{"compound": "ZrSiO4", "space_group": "Cmmm", "method": "DFT-r2SCAN", "frequency of the lowest Γ-point optical mode (negative values denote imaginary frequencies) [1/cm]": 142.2, "ε_∞ (isotropic average)": 4.195, "static refractive index n(0) averaged over directions": 2.048, "measured": "ZrSiO4 (phase not stated): electronic permittivity = 3.8 (refractive index squared), refractive index = 1.96 (mean index)"}
{"compound": "MoAu5", "space_group": "P2/m", "system": "+0.8% biaxial strain in the (001) plane", "method": "DFT-PBEsol", "lattice parameter a [Å]": 4.303, "unit-cell edge length b [Å]": 4.070, "c-axis length [Å]": 6.179, "D_calc [g cm⁻³]": 17.68, "nearest-neighbor distance averaged over all atoms [Å]": 2.784, "min. Mo–1NN distance [Å]": 2.783}
{"compound": "Ni4Sn3Sb", "space_group": "C2/c", "method": "SevenNet-l3i5 (machine-learned potential)", "volume [Å3/atom]": 17.4}
{"compound": "RbNaBa2P2", "space_group": "P-4m2", "method": "AM05", "calculated E_g^dir [eV]": 1.129}
{"compound": "MgPt2Ni", "space_group": "P4/mmm", "system": "ferromagnetic (001) planes stacked antiferromagnetically", "method": "HSEsol", "remark": "doubtful: it includes the strain energy of another functional's geometry", "E − E(FM start) [meV per Ni atom]": -21.65}
{"compound": "Li2KICl2", "space_group": "I-42m", "method": "DFT-PBEsol", "average electron effective mass [m0]": 0.41}
{"compound": "FeCo2Pt3", "space_group": "Cm", "method": "DFT-HSE06", "E_f [eV per atom]": -0.33}
{"compound": "copper cobalt tin selenide (Cu2CoSnSe4)", "space_group": "I-42m", "method": "DFT (LDA)", "average DOS within approximately ±0.2 eV of the Fermi level [states/eV per atom]": 0.604, "spin polarization P close to the Fermi level [%]": -62.17, "largest local spin magnetic moment μ_spin [Bohr magnetons]": 2.016}
{"compound": "TaCoGe2", "space_group": "P4/nmm", "system": "on the lattice of HfCoGe2", "method": "DFT-r2SCAN", "elastic constant C33 [GPa]": 207.9, "elastic constant C44 [GPa]": 92.76, "Poisson's ratio (Voigt–Reuss–Hill average)": 0.235, "longitudinal sound speed in the polycrystalline material [km s⁻¹]": 4.840, "isotropic aggregate V_S [km s⁻¹]": 2.849, "Θ_D (elastic) [K]": 376.2}
{"compound": "C16H20Te2", "space_group": "P-1", "method": "DFT (LDA)", "calculated energy gap [eV]": 1.93}
{"compound": "BaIrPb", "space_group": "P4/nmm", "system": "at p = 4 GPa", "method": "PBEsol+SOC", "average DOS within approximately ±0.2 eV of the Fermi level [states/eV per atom]": 0.746}
{"compound": "La2Pt8NiPd", "space_group": "P-6m2", "method": "DFT-PBEsol", "average DOS within approximately ±0.4 eV of the Fermi level [states/eV per atom]": 0.734}
{"compound": "Ti2Co4CuNi", "space_group": "P4/mmm", "system": "at p = 10 GPa", "method": "DFT-PBEsol", "volume [Å3/atom]": 10.8}
{"compound": "AgAl7", "space_group": "Fm-3m", "method": "DFT-HSE06", "average DOS within approximately ±0.2 eV of the Fermi level [states/eV per atom]": 0.232}
{"compound": "Ni2SiSe4", "space_group": "Fd-3m", "method": "DFT-r2SCAN", "volume [Å3/atom]": 18.8}
{"compound": "CrCo2PdN", "space_group": "P4/mmm", "method": "PBEsol+DMFT", "largest lasting magnetic moment of any d shell in the paramagnetic regime [Bohr magnetons]": 2.086, "maximum instantaneous local moment of a d shell [Bohr magnetons]": 2.808}
{"compound": "Hf2SiGeO8", "space_group": "I-4m2", "method": "DFT-r2SCAN", "volume [Å3/atom]": 11.1}
{"compound": "NbW2Pt2Al4", "space_group": "C222", "system": "at p = 4 GPa", "method": "DFT-r2SCAN", "volume [Å3/atom]": 15.2}
{"compound": "cubic perovskite lead metastannate", "method": "LDA+U", "remark": "doubtful", "hole conductivity effective mass (directional harmonic mean) [m0]": 1.496}
{"compound": "Mo2Re2S7Se", "space_group": "P3m1", "method": "r2SCAN+D3(BJ)", "lattice parameter a [Å]": 3.215, "c-axis length [Å]": 24.38, "D_calc [g cm⁻³]": 6.605, "nearest-neighbor distance averaged over all atoms [Å]": 2.403, "min. Re–1NN distance [Å]": 2.376, "maximum first-shell bond length around rhenium [Å]": 2.388}
{"compound": "GeBi4STe6", "space_group": "P-3m1", "method": "v2-sregTM", "average electron effective mass [m0]": 0.27}
{"compound": "In2TiFCl4", "space_group": "P4/mmm", "method": "DFT-PBEsol", "magnetic moment [μB/atom]": 0.12}
{"compound": "MnPd5Si", "space_group": "P4/mmm", "system": "+1.2% biaxial strain in the (001) plane", "method": "DFT-PBEsol", "volume [Å3/atom]": 14.8}
{"compound": "NbMo6", "space_group": "R-3m", "system": "+2.4% biaxial strain in (0001), no Poisson relaxation", "method": "DFT-PBEsol", "average DOS within approximately ±0.2 eV of the Fermi level [states/eV per atom]": 0.547, "ΔE vs. the undeformed cell [meV per atom]": 30.37, "mean in-plane stress (negative in compression) [GPa]": 12.79}
{"compound": "CaBi2SnO6", "space_group": "R3", "method": "DFT (LDA)", "average electron effective mass [m0]": 1.13}
{"compound": "HfNi2Zn", "space_group": "P4/mmm", "method": "DFT-HSE06", "elastic constant C13 [GPa]": 113.7, "elastic constant C33 [GPa]": 216.9, "elastic constant C44 [GPa]": 49.88, "Poisson's ratio (Voigt–Reuss–Hill average)": 0.331, "longitudinal sound speed in the polycrystalline material [km s⁻¹]": 4.536, "isotropic aggregate V_S [km s⁻¹]": 2.282}
{"compound": "antifluorite magnesium methanide", "system": "ε = +2% along [111], all other strain components zero", "method": "DFT-HSE06", "calculated energy gap [eV]": 1.38}
{"compound": "Mg4PdAu2", "space_group": "R-3m", "method": "BEEF-vdW", "E_f [eV per atom]": -0.56}
{"compound": "TiPdSi", "space_group": "Pnma", "method": "DFT-r2SCAN", "lattice parameter a [Å]": 6.335, "unit-cell edge length b [Å]": 3.767, "c-axis length [Å]": 7.391, "D_calc [g cm⁻³]": 6.869, "nearest-neighbor distance averaged over all atoms [Å]": 2.482, "min. NN distance for Pd [Å]": 2.407, "measured": "a = 6.324, b = 3.779, c = 7.394 Å (quoted from experiment, on the paper's own axes)"}
{"compound": "ordered Hf0.25Ti0.75Si", "space_group": "Pmmm", "method": "rSCAN", "average DOS within approximately ±0.2 eV of the Fermi level [states/eV per atom]": 0.530}
{"compound": "Mg3ZnSTe3", "space_group": "R3m", "method": "DFT-HSE06", "calculated energy gap [eV]": 2.29}
{"compound": "CaCo7O12", "space_group": "Im-3", "method": "HLE17", "remark": "not the ground state", "magnetic moment [μB/atom]": 0.64}